First-principles data

r2SCAN predicts that GdNi2B2 (gadolinium nickel boride) (space group I4/mmm, no. 139) has a maximum local moment m_max of 7.12 Bohr magnetons, a saturation magnetic polarisation J_s of 1.53 T, a magnitude of the spin polarisation P at the Fermi energy of 27 % and an E(lowest non-FM order) − E(FM) of 44 meV per magnetic atom.
r2SCAN+U gives K2Fe4O7 (potassium iron oxide) (space group P-31m, no. 162) a maximum local moment m_max of 3.98 Bohr magnetons, a saturation magnetic polarisation J_s of 0.00 T and an E(lowest non-FM order) − E(FM) of -269 meV per magnetic atom.
r2SCAN predicts that NaV3O7 (sodium vanadium oxide) (space group Pnma, no. 62) (remark: the magnetic order is undecided) has a maximum local moment m_max of 0.61 Bohr magnetons and a saturation magnetic polarisation J_s of 0.17 T.
r2SCAN+U predicts that RbV4O8 (rubidium vanadium oxide) (space group C2/m, no. 12) has a maximum local moment m_max of 1.40 Bohr magnetons, a saturation magnetic polarisation J_s of 0.39 T and an E(lowest non-FM order) − E(FM) of 4 meV per magnetic atom.
As measured, Fe3Ga (Fm-3m) has an ordered moment of 2.5 μB (for Fe). r2SCAN predicts that D019 Fe3Ga (space group P63/mmc) has a maximum local moment m_max of 2.61 Bohr magnetons, a saturation magnetic polarisation J_s of 1.76 T, a magnitude of the spin polarisation P at the Fermi energy of 22 % and an E(lowest non-FM order) − E(FM) of 61 meV per magnetic atom.
r2SCAN gives NbMn6Ge6 (niobium manganese germanide) (space group P6/mmm, no. 191) (remark: the magnetic order is undecided) a maximum local moment m_max of 2.42 Bohr magnetons, a saturation magnetic polarisation J_s of 0.00 T, a magnitude of the spin polarisation P at the Fermi energy of 0.00 % and an E(lowest non-FM order) − E(FM) of -2 meV per magnetic atom.
HSE06 gives AlCrSbO6 (space group P42nm) a maximum local moment m_max of 1.71 Bohr magnetons, a saturation magnetic polarisation J_s of 0.00 T and an E(lowest non-FM order) − E(FM) of -3 meV per magnetic atom.
r2SCAN predicts that HfTiAs (hafnium titanium arsenide) (space group Pnma, no. 62) (remark: the magnetic order is undecided) has a maximum local moment m_max of 0.29 Bohr magnetons, a saturation magnetic polarisation J_s of 0.00 T, a magnitude of the spin polarisation P at the Fermi energy of 0.00 % and an E(lowest non-FM order) − E(FM) of -1 meV per magnetic atom.
r2SCAN gives RuTaO4 (ruthenium tantalum oxide) (space group I41md, no. 109) (remark: the magnetic order is undecided) a maximum local moment m_max of 0.59 Bohr magnetons, a saturation magnetic polarisation J_s of 0.17 T, a magnitude of the spin polarisation P at the Fermi energy of 100 % and an E(lowest non-FM order) − E(FM) of 1 meV per magnetic atom.
r2SCAN predicts that Sr2Cu2CoO2Se2 (space group I4/mmm) has a maximum local moment m_max of 2.37 Bohr magnetons, a saturation magnetic polarisation J_s of 0.00 T and an E(lowest non-FM order) − E(FM) of -107 meV per magnetic atom.
r2SCAN gives YCrWO6 (yttrium chromium tungsten oxide) (space group Pna21, no. 33) a maximum local moment m_max of 2.35 Bohr magnetons, a saturation magnetic polarisation J_s of 0.00 T and an E(lowest non-FM order) − E(FM) of -7 meV per magnetic atom.
r2SCAN gives Gd3InO6 (gadolinium indium oxide) (space group R-3, no. 148) a maximum local moment m_max of 6.84 Bohr magnetons, a saturation magnetic polarisation J_s of 0.00 T and an E(lowest non-FM order) − E(FM) of -3 meV per magnetic atom.
When Cu4O3 (I41/amd) is measured, the ordered moment is 0.46 μB (for Cu, on Cu²⁺, the only magnetic site, by neutron diffraction, on a natural single crystal). PBEsol gives paramelaconite (Cu4O3) a maximum local moment m_max of 0.38 Bohr magnetons, a saturation magnetic polarisation J_s of 0.00 T, a magnitude of the spin polarisation P at the Fermi energy of 0.00 % and an E(lowest non-FM order) − E(FM) of -7 meV per magnetic atom.
r2SCAN predicts that O3-NaTiO2 (remark: the magnetic order is undecided) has a maximum local moment m_max of 0.67 Bohr magnetons, a saturation magnetic polarisation J_s of 0.28 T, a magnitude of the spin polarisation P at the Fermi energy of 99 % and an E(lowest non-FM order) − E(FM) of -2 meV per magnetic atom.
Experimentally, Co21Sn2B6 (Fm-3m) has a saturation moment per atom of 0.514 μB (tau (Cr23C6 type), per Co atom, extrapolated to 0 K and infinite field). r2SCAN gives Co21Sn2B6 (cobalt tin boride) (space group Fm-3m, no. 225) a maximum local moment m_max of 2.13 Bohr magnetons, a saturation magnetic polarisation J_s of 1.08 T, a magnitude of the spin polarisation P at the Fermi energy of 51 % and an E(lowest non-FM order) − E(FM) of 25 meV per magnetic atom.
HSE06 predicts that NbV3O8 (niobium vanadium oxide) (space group Cm, no. 8) has a maximum local moment m_max of 1.44 Bohr magnetons, a saturation magnetic polarisation J_s of 0.00 T and an E(lowest non-FM order) − E(FM) of -8 meV per magnetic atom.
r2SCAN gives HfMnGe (hafnium manganese germanide) (space group P-62m, no. 189) a maximum local moment m_max of 3.35 Bohr magnetons, a saturation magnetic polarisation J_s of 0.66 T, a magnitude of the spin polarisation P at the Fermi energy of 2 % and an E(lowest non-FM order) − E(FM) of 84 meV per magnetic atom.
Experiment gives Fe3Sn2 (R-3m) an ordered moment of 2.1 μB (single crystal, for Fe, 5 K, saturation magnetization per Fe) and a net moment of 1.26 μB/atom (roughly, at 5 K, by magnetometry, on a single crystal). r2SCAN predicts that kagome Fe3Sn2 has a maximum local moment m_max of 2.64 Bohr magnetons, a saturation magnetic polarisation J_s of 1.04 T, a magnitude of the spin polarisation P at the Fermi energy of 23 % and an E(lowest non-FM order) − E(FM) of 10 meV per magnetic atom.
r2SCAN predicts that the Fe-Co compound Fe9Co7 (space group Pm-3m, no. 221) has a maximum local moment m_max of 3.04 Bohr magnetons, a saturation magnetic polarisation J_s of 2.45 T, a magnitude of the spin polarisation P at the Fermi energy of 27 % and an E(lowest non-FM order) − E(FM) of 115 meV per magnetic atom.
r2SCAN gives the Mn-Fe-Ga compound Mn2Fe3Ga3 (space group Cm, no. 8) a maximum local moment m_max of 3.52 Bohr magnetons, a saturation magnetic polarisation J_s of 0.00 T, a magnitude of the spin polarisation P at the Fermi energy of 0.00 % and an E(lowest non-FM order) − E(FM) of -39 meV per magnetic atom.
r2SCAN gives NaIrF6 (sodium iridium fluoride) (space group R-3, no. 148) (remark: the magnetic order is undecided) a maximum local moment m_max of 0.91 Bohr magnetons, a saturation magnetic polarisation J_s of 0.00 T and an E(lowest non-FM order) − E(FM) of -1 meV per magnetic atom.
r2SCAN predicts that Ba3Sc2O7 (barium scandium oxide) (space group I4/mmm, no. 139) (remark: the magnetic order is undecided) has a maximum local moment m_max of 0.38 Bohr magnetons, a saturation magnetic polarisation J_s of 0.12 T, a magnitude of the spin polarisation P at the Fermi energy of 100 % and an E(lowest non-FM order) − E(FM) of 3 meV per magnetic atom.
r2SCAN gives the Mn-Co-Ga compound Mn6Co5Ga (space group Cmmm, no. 65) a maximum local moment m_max of 3.30 Bohr magnetons, a saturation magnetic polarisation J_s of 2.15 T, a magnitude of the spin polarisation P at the Fermi energy of 48 % and an E(lowest non-FM order) − E(FM) of 71 meV per magnetic atom.
In experiments on YCo4B (P6/mmm), the ordered moment is 0.6 μB (powder, for Co, neutron diffraction) and the saturation moment per atom is 0.45 μB (4.2 K, magnetization isotherms up to 9 T). PBEsol gives YCo4B (yttrium cobalt boride) (space group P6/mmm, no. 191) a maximum local moment m_max of 1.58 Bohr magnetons, a saturation magnetic polarisation J_s of 0.56 T, a magnitude of the spin polarisation P at the Fermi energy of 65 % and an E(lowest non-FM order) − E(FM) of 16 meV per magnetic atom.